Calculated properties

Within DFT (r2SCAN), Nb5Ir7 [Pmm2] (at 8 GPa) is found to have a lattice constant a of 2.800 Å, a lattice constant b of 13.59 Å, a lattice constant c of 4.790 Å, a density of 16.48 g/cm³, a mean distance to the nearest neighbour of 2.729 Å and a shortest distance from Ir to its first shell of neighbours of 2.703 Å.
Mg2Ag3PdAl4 [P1] (+1.6% uniaxial strain along [100]) was studied in DFT (r2SCAN), where its lattice constant a equals 5.375 Å, its lattice constant b equals 5.281 Å, its lattice constant c equals 6.948 Å, its density equals 5.693 g/cm³, its mean distance to the nearest neighbour equals 2.659 Å and its shortest distance from Pd to its first shell of neighbours equals 2.518 Å.
Within DFT (r2SCAN), AuAlTeSe [P4mm, tetragonal] (at 4 gigapascals) is found to have a lattice constant a of 3.901 Å, a lattice constant c of 11.20 Å, a density of 8.387 g/cm³, a mean distance to the nearest neighbour of 2.632 Å, a shortest distance from Au to its first shell of neighbours of 2.758 Å and a longest distance from Au to its first shell of neighbours of 3.037 Å.
MgHg5S2Te4 [P3m1] (+1.2% biaxial strain in the (0001) plane) was studied in DFT (r2SCAN), where its lattice constant a equals 4.546 Å, its lattice constant c equals 21.74 Å, its density equals 6.835 g/cm³, its mean distance to the nearest neighbour equals 2.721 Å, its shortest distance from Te to its first shell of neighbours equals 2.780 Å and its longest distance from Te to its first shell of neighbours equals 2.859 Å.
Zn$_{4}$S$_{3}$Se [P$\bar{4}$m2, tetragonal] was studied in DFT-PBEsol, where its lattice constant a equals 3.841 Å, its lattice constant c equals 10.86 Å, its density equals 4.528 g/cm³ and its mean distance to the nearest neighbour equals 2.341 Å.
Ti$_{2}$Co [I4/mmm, tetragonal] (uniaxially strained by -1.2% along [110]) was studied in DFT-PBEsol, where its lattice constant a equals 2.941 Å, its lattice constant c equals 9.495 Å, its density equals 6.255 g/cm³, its mean distance to the nearest neighbour equals 2.538 Å, its shortest distance from Ti to its first shell of neighbours equals 2.538 Å and its longest distance from Ti to its first shell of neighbours equals 3.269 Å.
Within rev-vdW-DF2, WMo$_{3}$Se$_{3}$Te$_{5}$ [P3m1, trigonal] (under biaxial strain of +3% in the (0001) plane) is found to have a lattice constant a of 3.551 Å, a lattice constant c of 26.96 Å, a density of 7.597 g/cm³, a mean distance to the nearest neighbour of 2.664 Å, a shortest distance from W to its first shell of neighbours of 2.739 Å and a longest distance from W to its first shell of neighbours of 2.740 Å.
Ta$_{5}$W$_{4}$Mo [P4/mmm, tetragonal] was studied in DFT (r2SCAN), where its lattice constant a equals 3.223 Å, its lattice constant c equals 16.12 Å, its density equals 17.21 g/cm³, its mean distance to the nearest neighbour equals 2.789 Å, its shortest distance from W to its first shell of neighbours equals 2.791 Å and its longest distance from W to its first shell of neighbours equals 2.796 Å.
H$_{3}$GaNF$_{3}$ [Aem2, orthorhombic] (under biaxial strain of +1.5% in the (010) plane) was studied in DFT (r2SCAN), where its lattice constant a equals 5.537 Å, its lattice constant b equals 5.396 Å, its lattice constant c equals 9.766 Å, its density equals 3.272 g/cm³, its mean distance to the nearest neighbour equals 1.461 Å and its shortest distance from F to its first shell of neighbours equals 1.858 Å. Experimentally, H3GaNF3 (Aem2) has a = 5.446, b = 5.446, c = 9.866 Å (diffraction, on the paper's own axes).
V$_{2}$MoSn [Ama2, orthorhombic] (under biaxial strain of -0.75% in the (010) plane) was studied in DFT (r2SCAN), where its lattice constant a equals 4.943 Å, its lattice constant b equals 7.091 Å, its lattice constant c equals 7.032 Å, its density equals 8.531 g/cm³, its mean distance to the nearest neighbour equals 2.548 Å and its shortest distance from Sn to its first shell of neighbours equals 2.743 Å.
Within DFT (r2SCAN), SrCaIrAuIn$_{4}$ [P1, triclinic] is found to have a lattice constant a of 5.865 Å, a lattice constant b of 8.632 Å, a lattice constant c of 9.066 Å, a density of 8.459 g/cm³, a mean distance to the nearest neighbour of 2.846 Å and a shortest distance from Sr to its first shell of neighbours of 3.066 Å.
Within DFT (r2SCAN), CsTcF$_{6}$ [R$\bar{3}$m, rhombohedral] (under biaxial strain of -3% in the (0001) plane) is found to have a lattice constant a of 5.468 Å, a lattice constant c of 16.15 Å, a density of 4.108 g/cm³, a mean distance to the nearest neighbour of 2.037 Å, a shortest distance from F to its first shell of neighbours of 1.876 Å and a longest distance from F to its first shell of neighbours of 1.876 Å.